First-principles data

[HSEsol] HfRuIrAl (space group F-43m), [111] axis strained uniaxially by +2%: average volume per atom = 14.9 Å³/atom
[MACE-MPA-0 (machine-learned potential)] InGa4P2Bi3 (space group I-4m2): average volume per atom = 28.8 Å³/atom
[TM] Ca2AlNbO6 (space group Fm-3m): average volume per atom = 11.3 Å³/atom
[HSE06] Y2Ir2In (space group Immm), (100) plane strained biaxially by +1.5%: average volume per atom = 21.7 Å³/atom
[r2SCAN+D3(BJ)] BiIn2SbTe6 (space group Pm): average volume per atom = 32.7 Å³/atom
[PBEsol] PtAg5 (space group Cmmm): average volume per atom = 16.3 Å³/atom
[r²SCAN] Fr3CsPt2H4 (space group Amm2): average volume per atom = 27.4 Å³/atom
[optB88-vdW] LaGaSe2 (space group P21): average volume per atom = 26.0 Å³/atom
[PET-OMat-S (machine-learned potential)] calcium molybdate (space group Cmcm): average volume per atom = 15.5 Å³/atom [lab value: CaMoO4 (I41/a): volume = 12.98 Å³/atom (diffraction)]
[PBEsol] Sn4CdS3Se2 (space group I4mm): average volume per atom = 24.0 Å³/atom
[PBEsol] FePt2Mn (space group C2/m): average volume per atom = 13.7 Å³/atom
[PBEsol] sodium gallate (space group R-3m): average volume per atom = 12.4 Å³/atom [lab value: NaGaO2 (Pna21): volume = 13.12 Å³/atom (diffraction)]
[PBEsol] calcium carbonate (space group R32): average volume per atom = 12.3 Å³/atom [lab value: CaCO3 (R-3c): volume = 12.25 Å³/atom (297 K, diffraction)]
[r²SCAN] Zr3VCo2 (space group Fmm2): average volume per atom = 16.7 Å³/atom
[PBEsol] Hf2PdPt3Au2 (space group C222): average volume per atom = 16.3 Å³/atom
[r²SCAN] Ta2VCo2Cu (space group C2/m): average volume per atom = 13.2 Å³/atom
[PBEsol] Cu2InBS4 (space group I-4): average volume per atom = 17.1 Å³/atom
[r²SCAN] Rh2ZnSi (space group P4/mmm): average volume per atom = 13.0 Å³/atom
[PBE0] CuBTeSe (space group Cc): average volume per atom = 19.2 Å³/atom
[r²SCAN] YPd2Al3 (space group P6/mmm): average volume per atom = 17.4 Å³/atom
[PBEsol] indium vanadate (space group Cmcm), (100) plane strained biaxially by +1.5%: average volume per atom = 13.8 Å³/atom [lab value: unstrained InVO4 (Cmcm): volume = 13.53 Å³/atom (diffraction)]
[PBEsol] TaTi2Mo5 (space group I4/mmm): average volume per atom = 15.5 Å³/atom
[AM05] CdZn3S3Se (space group R3m): average volume per atom = 21.5 Å³/atom
[HSE06] Mg8Cu2AlZn (space group P422), [001] axis strained uniaxially by -1%: average volume per atom = 19.3 Å³/atom